DFT results

formula; space group; case; lab value; method; remark; computed smallest direct gap [eV]
cubic WO₃ (tungsten(VI) oxide); No. 221; -; WO3 (P21/c): smallest direct gap = 3.5 eV (direct optical gap, photoelectrochemical); DFT (PBEsol); -; 1.578
h-BN; P63/mmc; -0.5% biaxial strain in the (0001) plane; BN (hexagonal (h-BN), P63/mmc): smallest direct gap = 6.4 eV (film, 300 K, photocurrent spectroscopy); GW (G₀W₀@PBE); -; 4.980
GaAlN2; Pmn21; -; -; GW (G₀W₀@PBEsol); -; 4.370
rhombohedral Zr₃Ge₃N₈; No. 146; +2% biaxial strain parallel to (0001); -; DFT (LDA); -; 2.103
rhombohedral Li₂NbAsO₆; No. 146; uniaxially strained by +1.5% along [0001]; -; HSE06@PBE; -; 4.832
RbBr2F; P4/mmm; -; -; TPSS; -; 1.907
hexagonal WMoSe₄; No. 187; +4.5% biaxial strain parallel to (0001); unstrained WMoSe4 (alloy, P63/mmc): smallest direct gap = 1.56 eV (optical absorption at room temperature); hybrid DFT (HSE06); -; 1.411
C; Ia-3; -; C (diamond, Fd-3m): smallest direct gap = 7.35 eV; PBE0; -; 4.316
orthorhombic Ta₂O₅ (tantala); No. 65; -; Ta2O5 (Amm2): band gap = 4.0 eV (powder, diffuse reflectance); DFT (PBE); -; 2.884
monoclinic CdHgSe₂; No. 5; -; -; HSE06@PBE; -; 1.014
cubic LiGaF₄; No. 215; -; -; HSE06@PBE; -; 7.963
InGa5Se6; Cm; -; -; HSE06@PBE; -; 1.522
cubic KF (potassium fluoride); No. 225; -; band gap = 10.8 eV; PBE0; -; 8.753
tetragonal LaLuAl₂O₆; No. 121; uniaxially strained by +1% along [110]; -; r²SCAN0+D4; -; 6.493
β-tridymite SiO2; P63/mmc; +3% shear strain between [1-100] and [11-20]; unstrained SiO2 (P42/mnm): optical gap = 8.75 eV (single crystal, 290 K, optical absorption threshold); HSE06@PBE; -; 7.125
tetragonal BaCaTi₂O₆; No. 99; -; -; DFT (PBE); -; 2.368
rhombohedral InAlO₃; No. 146; -; -; HSE06@PBE; -; 4.355
orthorhombic HfZr₃O₈; No. 65; -; -; HSE06@PBE; -; 5.445
orthorhombic RbAuSe; No. 63; +0.8% biaxial strain parallel to (100); -; DFT (r2SCAN); -; 2.383
trigonal MgZn₅Se₆; No. 156; +1.6% (101̄0) biaxial strain, out-of-plane dimension fixed; -; HSE06@PBE; -; 2.427
monoclinic WMoO₆; No. 4; uniaxially strained by -0.75% along [010]; -; HSE06@PBE; -; 3.141
trigonal Sn₄GeSiO₈; No. 156; -; -; DFT (r2SCAN); -; 1.684
rhombohedral Ru₄GeSi₃; No. 146; +2% (0001) biaxial strain, out-of-plane dimension fixed; -; HSE06@PBE; doubtful: the step to a band edge, which was taken from another method's bands, may not hold here; 0.356
Ca₂ZnCl₆; -; two-dimensional (2D) nanosheet; -; DFT (PBEsol); -; 4.349
WSSe; -; two-dimensional (2D) nanosheet; -; WC; -; 1.832
rhombohedral Li₂NbBiO₆; No. 148; uniaxially strained by -1.5% along [0001]; -; DFT (PBE); -; 1.862
orthorhombic MgCdPCl; No. 25; -; -; hybrid DFT (HSE06); -; 2.457
B1 zinc(II) oxide; -; +2% biaxial strain parallel to (111); unstrained ZnO (wurtzite, P63mc): band gap = 3.35 eV (300 K, direct); PBE0@PBE; -; 3.679
cubic CsRb₃H₄; No. 221; uniaxially strained by -0.75% along [110]; -; DFT (PBE); -; 2.476
InGaAlP3; Cm; at 2 GPa; -; HSE06@PBE; -; 2.404
InS; R3m; on the lattice of InSe; unstrained InS (Pnnm): smallest direct gap = 2.44 eV (single crystal, 300 K, optical measurements); GLLB-SC; -; 1.362
monoclinic InAl₃NAs₃; No. 8; +3% (001) biaxial strain, out-of-plane dimension fixed; -; BLYP+D3; -; 0.475